LuCuAs2 (P4/nmm, No. 129) was studied in mBEEF (remark: doubtful: it includes the strain energy of another functional's geometry), where its formation enthalpy equals -0.82 eV atom⁻¹.
Cd6ZnHg3Se2Te8 (Pm, No. 6) was studied in AK13, where its me* equals 0.12 m_e.
Within HSE, BaSrO2 (Cmmm, No. 65) is found to have a density of 4.284 g/cc, a unit-cell parameter a of 9.590 Å, a unit cell dimension b of 9.972 Å, a unit-cell edge length c of 4.166 Å, an average bond length from Ba to its 4 closest atoms of 2.559 Å and an average bond length from Sr to its 4 closest atoms of 2.429 Å.
Sc2IrO6 (P42/mnm, No. 136) was studied in MACE-MPA-0 (machine-learned potential), where its Hill shear modulus equals 60.24 GPa, its polycrystalline Young's modulus (Hill) equals 162.2 GPa, its second-order elastic constant C11 equals 210.1 GPa, its second-order elastic constant C12 equals 165.8 GPa, its second-order elastic constant C13 equals 129.8 GPa and its second-order elastic constant C33 equals 323.2 GPa.
Within HSE, a (001) film of TiTa2W8 (about 14 Å thick (on the ordered crystal's own axes), with Mo for the outermost W) is found to have a work function of 3.77 eV.
Within r²SCAN, Ag substituting for Pd (site 2 of 5) in HfPd12In3 (P4/mmm) (1 in 24) is found to have a unit-cell parameter a of 4.010 Å, a unit-cell edge length c of 15.93 Å, a ⟨dNN⟩ (dopant site, 12-fold coordination) of 2.834 Å and a relative change in volume per atom of 0.408 %.
A neutral rubidium vacancy defect in Rb2NiBr4Cl2 (I4/mmm, No. 139) (36-atom cell) was studied in r²SCAN, where its mean outward NN displacement Δr around the defect equals 0.028 Å and its maximum host-atom displacement equals 0.131 Å.
Within GGA-PBEsol, a (001) film of Ti2Nb (about 13 Å thick, with Zr for the outermost Ti) is found to have a mean nearest-neighbor separation of 2.808 Å, a thickness d from the bottommost to the topmost atom of 11.89 Å and a distance from a substituted site to the nearest host atom in the film of 2.867 Å.
alpha-Cu3V2O8(001) (P-1, No. 2) (18.2 Å film) was studied in r²SCAN, where its total magnetic moment per atom equals 0.23 μB per atom.
CuMnBiSe3(100) (P21/m, No. 11) (15.1 Å film) was studied in MACE-MPA-0 (machine-learned potential) (remark: not the ground state), where its surface formation energy equals 0.12 J/m^2.
Within r²SCAN, a neutral tellurium vacancy defect in a sheet of InSiTe3 (30-atom cell) (remark: doubtful: the result may have an error that comes from the set-up or the analysis) is found to have a mean outward NN displacement Δr around the defect of -0.400 Å.
Within r²SCAN, kotulskite (PdTe) (P63/mmc, No. 194) is found to have a unit-cell parameter a of 4.184 Å and a unit-cell edge length c of 5.741 Å. As measured, it has a = 4.152, c = 5.671 Å (NiAs-type hexagonal, powder X-ray diffraction).
Within rVV10, a neutral sulfur vacancy defect (site 8 of 8) in Hf2TiSnS8 (P3m1, No. 156) (36-atom cell) (remark: doubtful) is found to have a cell spin magnetic moment of 0.118 Bohr magnetons and a highest spin magnetic moment among all atomic sites of 0.013 Bohr magnetons.
A sheet of Bi2Sb2S3Te3 (P2/m, No. 10) (3 layers) was studied in TASK, where its electron affinity (EA) equals 4.36 eV.
Within r2SCAN+SOC, a neutral hydrogen interstitial in BaPdN (P42/mmc, No. 131) (24-atom cell, from the pure elements) (remark: doubtful: it includes the strain energy of another functional's geometry) is found to have an E_f of 0.30 eV.
RbK2P(110) (Fm-3m, No. 225) (11.2 Å film) was studied in MS1, where its ionisation energy equals 2.32 eV.
The (11-20) surface of MgPbSnS3 (P3m1) (4.0 Å film) was studied in SCAN+rVV10, where its computed smallest valence-to-conduction band gap at the same k-point equals 2.671 eV.
A boron-for-oxygen substitution in anti-ThCr2Si2-type La2BiO2 (25% B) was studied in r²SCAN, where its unit-cell edge length c equals 12.55 Å, its ⟨dNN⟩ (dopant site, 4-fold coordination) equals 2.587 Å and its relative change in volume per atom equals -0.535 %.
Within r2SCAN+D3(BJ), a neutral hydrogen vacancy defect (site 3 of 3) in LiH3NI (P21, No. 4) (24-atom cell) (remark: doubtful: differences from other cells or methods may come from unequal k-meshes, smearings or other settings) is found to have a highest spin magnetic moment among all atomic sites of 0.314 Bohr magnetons.
The (10-10) surface of ThPtIn (P-62m) (19.5 Å film) was studied in HSE03, where its work function equals 3.23 eV.
A selenium-for-copper substitution in SrCu2O2 (Fddd, No. 70) (1 in 12) was studied in GGA-PBEsol, where its ΔE_sub equals 0.71 eV.
Y2Sc4Sn3O2 (I4/mmm, No. 139) was studied in MACE-MPA-0 (machine-learned potential), where its Hill shear modulus equals 50.15 GPa, its polycrystalline Young's modulus (Hill) equals 125.0 GPa, its second-order elastic constant C11 equals 134.7 GPa, its second-order elastic constant C12 equals 64.23 GPa, its second-order elastic constant C13 equals 44.90 GPa and its second-order elastic constant C33 equals 161.4 GPa.
MgRhCoSi (F-43m) was studied in MACE-MPA-0 (machine-learned potential), where its lowest zone-center optical phonon frequency (negative if imaginary) equals 201.5 cm^-1.
The (11-20) surface of Na2TaVSe4 (P-6m2) (5.2 Å film) was studied in r2SCAN+D3(BJ)-ATM, where its work function equals 4.12 eV.